Calculated properties

Q: What does SevenNet-0 (machine-learned potential) give for C7Si4Ti3 in R3m?
A: The volume is 11.5 Å³ per atom.

Task: estimate the PET-MAD-S 1.6 (machine-learned potential) result for FrInTe2 in P63/mmc.
Answer: volume 38.3 Å³ per atom

Task: estimate the HSE06 result for AsGa3PSb in Cm.
Answer: volume 24.0 Å³ per atom

Q: What does PBEsol give for CoRh3Sn8 in P422?
A: The volume is 19.0 Å³ per atom.

Q: What does HSE06 give for Ba2CaO6Ta in C2/m?
A: The volume is 15.4 Å³ per atom.

Task: estimate the HSE06 result for Ir4Bi3SbP4 in P1.
Answer: volume 19.2 Å³ per atom

In experiments on unstrained K (Im-3m), the volume is 75.62 Å³/atom (diffraction).
Task: estimate the AM05 result for K in Im-3m (ε_biax = +1% in the (001) plane).
Answer: volume 74.5 Å³ per atom

Task: estimate the PET-OMAD-S (machine-learned potential) result for CaMg5N2Bi2 in I4/mmm.
Answer: volume 17.9 Å³ per atom

Q: What does mBEEF give for CSi7 in P-4m2 (ε_biax = -0.8% in the (110) plane)?
A: The volume is 17.0 Å³ per atom.

Q: What does PBEsol give for CGe2Pb2Si3 in C2?
A: The volume is 21.7 Å³ per atom.

In experiments on unstrained CdGeP2 (I-42d), the volume is 22.15 Å³/atom (diffraction).
Q: What does LDA give for CdGeP2 chalcopyrite (ε_biax = +0.5% in the (001) plane)?
A: The volume is 21.9 Å³ per atom.

Experiment gives unstrained Pd3Sn (Pm-3m) a volume of 15.61 Å³/atom (diffraction).
Task: estimate the PET-OMAD-S (machine-learned potential) result for L12 Pd3Sn (ε_biax = +0.75% in the (111) plane).
Answer: volume 15.8 Å³ per atom